Computed values

compound & symmetry & system & lab value & functional & remark & result \\
\hline
monoclinic antimony oxysulfide & C2/m, #12 & - & Sb2OS2 (P-1): volume = 21.36 Å³/atom (diffraction) & r2SCAN+D3(BJ) & - & atomic volume 22 Å³ per atom \\
cubic ZrRuFeGe & F-43m, #216 & - & - & PBEsol & - & atomic volume 14 Å³ per atom \\
tetragonal Co$_3$Sn$_2$Sb & P4/mmm, #123 & - & - & HSE06 & - & near-E$_F$ spin polarization 10.82 %; maximum local spin moment 1.521 Bohr magnetons \\
tetragonal Zr$_5$Zn & P4/mmm, #123 & - & - & MACE-MPA-0 (machine-learned potential) & - & softest optical mode frequency at q = 0 (negative if unstable) 66.93 cm^-1 \\
tetragonal La$_2$ZnSb$_4$ & P-4m2, #115 & - & - & r2SCAN & - & ρ 6.812 g/cm3; average nearest-neighbor distance ⟨d$_{NN}$⟩ 2.983 Å; a-axis lattice constant 4.415 Å; unit-cell parameter c 10.38 Å; avg. NN distance at the La site (10 neighbors) 3.366 Å \\
rhombohedral Sr$_2$CuO$_2$I & R-3m, #166 & biaxial ε$_∥$ = -0.8%, (0001) plane & - & PBEsol & - & atomic volume 23 Å³ per atom \\
ScAl4N5 & Immm & -3.6% biaxial strain in the (001) plane & - & LDA & - & harmonic average of the effective mass of holes over crystal directions 0.569 m0 \\
triclinic BaSrY$_2$O$_5$ & P-1, #2 & ordered P-1 structure with 100% unlike-atom pairs & - & r2SCAN & - & calculated band gap 3.5 eV \\
trigonal TiRe$_2$S$_4$Se$_2$ & P3m1, #156 & under 4 GPa pressure & - & vdW-DF3-opt2 & - & electronic density of states near the Fermi level (within about 0.2 eV) 0.670 states/eV per atom \\
Sr2CuF6 & Cmce & -1% uniaxial strain along [100] & unstrained Sr2CuF6 (Cmce): volume = 14.88 Å³/atom (diffraction) & PET-OMat-S (machine-learned potential) & - & atomic volume 15 Å³ per atom \\
orthorhombic molybdenum diphosphide & Cmc2$_1$, #36 & uniaxially strained by -0.75% along [100] & - & HSE06 & - & electronic density of states near the Fermi level (within about 0.2 eV) 0.112 states/eV per atom; E$_{strained}$ − E$_{unstrained}$ 0.700 meV per atom; applied uniaxial stress (σ > 0 for tension) -2.236 GPa \\
orthorhombic selenium & Cmme, #67 & under 6 GPa pressure & Se (P21/c) at ambient pressure: volume = 28.47 Å³/atom (173 K, diffraction) & rVV10 & - & atomic volume 22 Å³ per atom \\
monoclinic Sr$_2$Zr$_3$O$_8$ & C2/m, #12 & - & - & PBEsol & without LO-TO splitting & top zone-centre optical mode 637 cm^-1 \\
monoclinic Cd$_2$ZnWO$_6$ & P2$_1$/c, #14 & +4.5% [001]/[010] shear strain & - & vdW-DF3-opt2 & - & calculated band gap 2.4 eV \\
hexagonal Y$_6$FeSb$_2$ & P-62m, #189 & - & - & LDA & - & net spin moment 0.0 Bohr magnetons per atom \\
triclinic C$_{14}$H$_4$S$_{12}$ & P-1, #2 & biaxial ε$_∥$ = +1.2%, (010) plane & - & LDA & - & average electron effective mass 2.39 m0 \\